{"formula": "ZnMg₂O₃", "sg": "Immm, orthorhombic", "case": "(0 0 1) facet, 4.5 Å film", "xc": "HSE06", "ionization potential [eV]": 4.74}
{"formula": "Zr₂CN", "sg": "Pmmm, orthorhombic", "case": "B atom occupying a N lattice site (B_N), under +3% of biaxial strain in the (100) plane ({110} on the underlying cubic axes), 1 in 8", "xc": "PBE", "remark": "doubtful: it includes the strain energy of another functional's geometry", "substitution energy [eV]": 2.68}
{"formula": "3R-AlAgO₂", "case": "(112̄0) facet, 5.8 Å film", "xc": "PBE", "E_surf [J m⁻²]": 1.03}
{"formula": "Pb₄SeS₃", "sg": "Pm3̄m, cubic", "xc": "HSE06", "remark": "doubtful: it includes the strain energy of another functional's geometry", "energy of mixing ΔE_mix (reference states: PbS and PbSe, both in space group Fm3̄m) [meV per atom]": 9.068}
{"formula": "ZnMg₄O₅", "sg": "C2/m, monoclinic", "xc": "r2SCAN", "electron effective mass m* [mₑ]": 0.35}
{"formula": "B4 MgSe", "xc": "PBEsol+D3", "calculated bandgap energy [eV]": 2.54, "measured": "MgSe (zinc blende, F-43m): band gap = 4.05 eV (300 K)"}
{"formula": "fcc Li", "case": "(0 0 1) facet, 8.6 Å film", "xc": "PBEsol", "D(E) averaged from about 0.2 eV below to about 0.2 eV above E_F [states/eV per atom]": 0.537}
{"formula": "Al₂GaP₃", "sg": "Imm2, orthorhombic", "case": "(0 1 0) facet, 5.8 Å film", "xc": "PBE", "average distance from each atom to its closest neighbor [Å]": 2.356, "slab thickness between the outermost nuclei [Å]": 4.300, "closest atom–atom distance [Å]": 2.336}
{"formula": "Pd₅Ca", "sg": "P6/mmm, hexagonal", "case": "Na atom occupying a Ca lattice site (Na_Ca), under +1.6% of biaxial strain in the (0001) plane, 1 in 6", "xc": "PBEsol", "substitution energy [eV]": 2.39}
{"formula": "WS₂", "case": "neutral S on the W site (S_W) in a sheet, 36-atom cell, W-rich", "xc": "PBE", "defect formation energy [eV]": 7.23}
{"formula": "Ge₂ZrTiO₆", "sg": "I4mm, tetragonal", "xc": "PBE", "ΔH_f [eV per atom]": -2.23}
{"formula": "Ga₄TiHf", "sg": "I4̄m2, tetragonal", "case": "neutral Hf vacancy (V_Hf), 24-atom cell", "xc": "PBE", "D(E) averaged from about 0.4 eV below to about 0.4 eV above E_F [states/eV per atom]": 0.384}
{"formula": "GeCrTe3", "case": "Sb substituting for Ge in a sheet, 1 in 6", "xc": "PBEsol", "cell length a [Å]": 6.816, "thickness d from the bottommost to the topmost atom [Å]": 3.780, "doped-site bond distance d_avg, averaged over the 4 nearest neighbours [Å]": 2.813, "relative change in area per atom [%]": 0.868}
{"formula": "HgZnSSe", "sg": "R3m", "case": "(11-20) surface, 4.1 Å film", "xc": "PBE", "electron affinity χ [eV]": 4.06}
{"formula": "CdHgZn2S4", "sg": "Pm", "xc": "PBEsol+D3", "calculated bandgap energy [eV]": 0.79}
{"formula": "Al₄Co₃", "sg": "Cm, monoclinic", "case": "(0 1 0) facet, 6.8 Å film", "xc": "LDA", "D(E) averaged from about 0.2 eV below to about 0.2 eV above E_F [states/eV per atom]": 1.075}
{"formula": "Ni₂Pt", "sg": "P2/m, monoclinic", "case": "(0 0 1) facet, 18.8 Å film", "xc": "PBEsol", "E_surf [J m⁻²]": 1.79}
{"formula": "AlCo₂Si₂", "sg": "P3̄m1, trigonal", "xc": "MACE-MPA-0 (machine-learned potential)", "V/N [A^3/atom]": 12.4}
{"formula": "MgAuCa₆", "sg": "C2/m, monoclinic", "case": "(0 1 0) facet, 8.7 Å film", "xc": "PBEsol", "remark": "doubtful: it includes the strain energy of another functional's geometry", "E_surf [J m⁻²]": 0.40}
{"formula": "alpha-NaFeO2-type HfSrN₂", "case": "(112̄0) facet, 9.9 Å film", "xc": "HSE06@PBE", "calculated minimum direct energy gap [eV]": 1.713}
{"formula": "Al₉Sr₅", "sg": "R3̄m, rhombohedral", "xc": "PBE", "ΔH_f [eV per atom]": -0.26}
{"formula": "Ga₅AlN₆", "sg": "P31m, trigonal", "xc": "MACE-MPA-0 (machine-learned potential)", "V/N [A^3/atom]": 11.5}
{"formula": "AlCu₂Ni", "sg": "F4̄3m, cubic", "case": "(1 1 0) facet, 8.1 Å film", "xc": "PBE", "remark": "doubtful: it includes the strain energy of another functional's geometry", "E_surf [J m⁻²]": 1.48}
{"formula": "Ge2SSe", "sg": "P21/m", "case": "Sb substituting for Se, 12.5% Sb", "xc": "rev-vdW-DF2", "cell length a [Å]": 4.348, "length of lattice vector b [Å]": 3.787, "lattice constant c [Å]": 10.87, "doped-site bond distance d_avg, averaged over the 3 nearest neighbours [Å]": 2.751, "relative variation of the volume per atom [%]": 0.756}
{"formula": "NiTiSi₂", "sg": "Pmn2₁, orthorhombic", "case": "(1 0 0) facet, 3.8 Å film", "xc": "r2SCAN", "remark": "doubtful: it includes the strain energy of another functional's geometry", "E_surf [J m⁻²]": 1.54}
{"formula": "hexagonal FeTe", "sg": "P6₃/mmc, hexagonal", "case": "(112̄0) facet, 6.0 Å film", "xc": "r2SCAN", "total magnetic moment per atom [μ_B/atom]": 1.28}
{"formula": "YAg", "sg": "Pm3̄m, cubic", "case": "neutral Ag vacancy (V_Ag), 32-atom cell, Y-rich", "xc": "PET-OMat-S (machine-learned potential)", "defect formation energy [eV]": 0.81}
{"formula": "TaLaN₂O", "sg": "Fmmm, orthorhombic", "case": "(1 1 0) facet, 11.2 Å film", "xc": "HSEsol", "calculated bandgap energy [eV]": 2.11, "measured": "bulk TaLaN2O (C2/m): band gap = 1.99 eV (powder, diffuse reflectance)"}
{"formula": "PtNi", "sg": "P6̄m2, hexagonal", "case": "(112̄0) facet, 6.8 Å film", "xc": "vdW-DF-cx", "total magnetic moment per atom [μ_B/atom]": 0.52}
{"formula": "PbCaTe₂", "sg": "R3̄m, rhombohedral", "xc": "PET-OMat-S (machine-learned potential)", "ΔH_f [eV per atom]": -1.02}
{"formula": "TaNbP2", "sg": "Imm2", "case": "(010) surface, 5.0 Å film", "xc": "PET-OMAD-S (machine-learned potential)", "E_surf [J m⁻²]": 2.92}
{"formula": "HfGeSi4N8", "sg": "Pm", "xc": "optB86b-vdW", "remark": "doubtful", "electron effective mass m* [mₑ]": 0.84}